Calculated properties

HSE06 hybrid DFT predicts that BeCd2Se8Zn5 (R3m) has a theoretical lowest direct bandgap of 1.929 eV.
PET-OMAD-S (machine-learned potential) gives Au4CuIn7 (P-43m) a bulk modulus B0 of 73 GPa.
PET-OMAD-S (machine-learned potential) gives AlVO4 (F-43m) a GH of 22.38 GPa, a Young's modulus (Voigt–Reuss–Hill average) of 62.32 GPa, a C11 of 114.3 GPa, a C12 of 87.19 GPa, a C44 of 31.28 GPa and a ν_VRH of 0.392.
DFT (PBEsol) predicts that RhSY (F-43m) has a V/N of 18.8 Å³/atom.
PBEsol+D3(BJ) gives orthorhombic Cu3Ge (+2% equibiaxial strain in (010)) a near-Fermi-level density of states (DOS, window half-width ≈ 0.2 eV) of 0.281 states/eV per atom.
DFT-LDA predicts that MgSiP2 (Cm) has a V/N of 20.7 Å³/atom. In the lab, MgSiP2 (I-42d) shows a volume of 20.65 Å³/atom (diffraction).
HSE06 hybrid DFT predicts that Ca3O4Pt (I4/mmm) has a density ρ of 5.779 g/cm³, an average nearest-neighbor distance of 2.169 Å, a cell length a of 5.872 Å, a lattice constant c of 6.321 Å and a mean distance between the Ca site and its first-shell neighbors of 2.520 Å.
DFT (PBEsol) gives Fe2MoNSc (P4/mmm) (remark: not the ground state) a ΔHf of -0.27 eV atom⁻¹.
PET-MAD-S 1.6+D3(BJ) (machine-learned potential) predicts that orthorhombic S2Si (under uniaxial strain of -1.5% in the [100] direction) has a lowest ω_opt(Γ) (< 0 if imaginary) of 76.97 cm-1.
DFT (PBEsol) gives MgSe2Sn (R-3m) a GH of 30.31 GPa, a Young's modulus (Voigt–Reuss–Hill average) of 77.88 GPa, a C11 of 96.94 GPa, a C12 of 37.55 GPa and a C13 of 45.31 GPa.
vdW-DF-cx gives Cd3MgSeTe3 (Pmm2) (under uniaxial strain of -1% in the [010] direction) a theoretical lowest direct bandgap of 0.758 eV.
MACE-MPA-0 (machine-learned potential) predicts that Li2Na2O4Ti (C2/m) has a ΔHf of -2.31 eV atom⁻¹.